In3GaN3As (Cm) by PBEsol => crystallographic density Dx 6.463 g/cm³, mean NN distance 2.142 angstrom, unit-cell parameter a 13.67 angstrom, unit cell dimension b 3.536 angstrom, unit cell dimension c 6.322 angstrom, β (conventional cell) 116.7 degrees
O₂Si (P1), neutral oxygen vacancy (VO) (site 8 of 8), 24-atom cell, O-rich growth conditions by PBE => energy of formation 5.5 eV
NiPdSi (Amm2), (010) slab, 5.6 Å thick by r2SCAN (remark: doubtful: it includes the strain energy of another functional's geometry) => surface energy per unit area 1.6 J m-2
wurtzite FH₄N, sulfur at the nitrogen position (SN), 1 in every 6 substituted by PBEsol0 => theoretical largest gap near EF 5.768 eV, theoretical energy gap between occupied and unoccupied states 0.000 eV
monoclinic Ga₂O₃, (100) slab, 12.1 Å thick by PBEsol => EA 5.2 eV; vs measured: electron affinity 4 eV (single crystal, (100) face, photoemission spectroscopy)
C₂N₂Nb₃Ti (P6̄m2), (112̄0) slab, 4.6 Å thick by PBE => work function φ 3.8 eV
As₂OSr₄ (I4/mmm), (100) slab, 4.8 Å thick by SevenNet-0 (machine-learned potential) => surface energy per unit area 0.5 J m-2
CHfNTi (P4mm), zirconium at the hafnium position (ZrHf) (next to 4 C and 2 N), with 12.5% zirconium by LDA => density of states within about 0.4 eV of the Fermi energy 0.263 states/eV per atom